Computed values

Within HSE06+D3, beta-InSe is found to have a lattice constant a of 4.026 Å, a lattice constant c of 17.24 Å, a density of 5.319 g/cm³, a mean distance to the nearest neighbour of 2.639 Å, a shortest distance from Se to its first shell of neighbours of 2.639 Å and a longest distance from Se to its first shell of neighbours of 2.639 Å. As measured, it has a = 4, c = 16.62 Å (β, exfoliated flakes, X-ray diffraction) and a density of 5.55 g/cm³ (hexagonal).

Mg2Cd2S2TeSe (space group P4/mmm) was studied in r²SCAN, where its lattice constant a equals 5.617 Å, its lattice constant c equals 5.612 Å, its density equals 5.104 g/cm³ and its mean distance to the nearest neighbour equals 2.806 Å.

36H-SiC (space group P3m1) (-0.75% biaxial strain in the (0001) plane) was studied in HSE, where its lattice constant a equals 3.051 Å, its lattice constant c equals 90.61 Å, its density equals 3.282 g/cm³, its mean distance to the nearest neighbour equals 1.871 Å, its shortest distance from Si to its first shell of neighbours equals 1.870 Å and its longest distance from Si to its first shell of neighbours equals 1.888 Å. Experiment gives unstrained SiC (4H, P63mc) a density of 3.16 g/cm³. Experiment gives unstrained SiC (P3m1) a = 3.078, c = 90.65 Å (diffraction).

Within HSE06+D3, C16H4F6P2Se2 (space group #2) (at 6 GPa) is found to have a lattice constant a of 3.513 Å, a lattice constant b of 5.768 Å, a lattice constant c of 15.61 Å, a density of 2.817 g/cm³, a mean distance to the nearest neighbour of 1.340 Å and a shortest distance from C to its first shell of neighbours of 1.074 Å.

Within r²SCAN, Pb2TiCaO6 (space group #99) (-0.75% biaxial strain in the (001) plane) is found to have a lattice constant a of 3.876 Å, a lattice constant c of 9.419 Å, a density of 7.021 g/cm³, a mean distance to the nearest neighbour of 2.068 Å, a shortest distance from Ti to its first shell of neighbours of 1.734 Å and a longest distance from Ti to its first shell of neighbours of 1.734 Å.

Pb4Cd2O4BrCl3 (space group P1) (-0.75% biaxial strain in the (010) plane) was studied in r2SCAN+rVV10, where its lattice constant a equals 6.395 Å, its lattice constant b equals 7.036 Å, its lattice constant c equals 7.588 Å, its density equals 7.159 g/cm³, its mean distance to the nearest neighbour equals 2.365 Å and its shortest distance from O to its first shell of neighbours equals 2.132 Å.

Ni3CoHf4Ge4 (space group #121) (+1% biaxial strain in the (001) plane) was studied in r²SCAN, where its lattice constant a equals 5.413 Å, its lattice constant c equals 12.64 Å, its density equals 11.12 g/cm³, its mean distance to the nearest neighbour equals 2.543 Å, its shortest distance from Co to its first shell of neighbours equals 2.446 Å and its longest distance from Co to its first shell of neighbours equals 2.776 Å.

Sn2NiPd (space group #99) (+1.5% biaxial strain in the (001) plane) was studied in r²SCAN, where its lattice constant a equals 3.715 Å, its lattice constant c equals 5.324 Å, its density equals 9.100 g/cm³, its mean distance to the nearest neighbour equals 2.621 Å, its shortest distance from Ni to its first shell of neighbours equals 2.651 Å and its longest distance from Ni to its first shell of neighbours equals 2.749 Å.

FeCoNi2B4 (space group Pm) was studied in r²SCAN, where its lattice constant a equals 3.891 Å, its lattice constant b equals 2.985 Å, its lattice constant c equals 5.333 Å, its density equals 7.384 g/cm³, its mean distance to the nearest neighbour equals 1.943 Å and its β of the conventional cell equals 90.94 °.

Within HSE, RhCs3F6 (space group #12) is found to have a lattice constant a of 11.50 Å, a lattice constant b of 6.602 Å, a lattice constant c of 6.900 Å, a density of 4.707 g/cm³, a mean distance to the nearest neighbour of 2.285 Å and a β of the conventional cell of 124.0 °.

CoSc5 (space group #12) (+0.5% biaxial strain in the (001) plane) was studied in r²SCAN, where its lattice constant a equals 11.14 Å, its lattice constant b equals 3.294 Å, its lattice constant c equals 7.660 Å, its density equals 3.614 g/cm³, its mean distance to the nearest neighbour equals 2.772 Å and its shortest distance from Co to its first shell of neighbours equals 2.623 Å.

BiCuRb5Sb (space group #160) was studied in HSE, where its lattice constant a equals 6.275 Å, its lattice constant c equals 29.37 Å, its density equals 4.087 g/cm³ and its mean distance to the nearest neighbour equals 3.303 Å.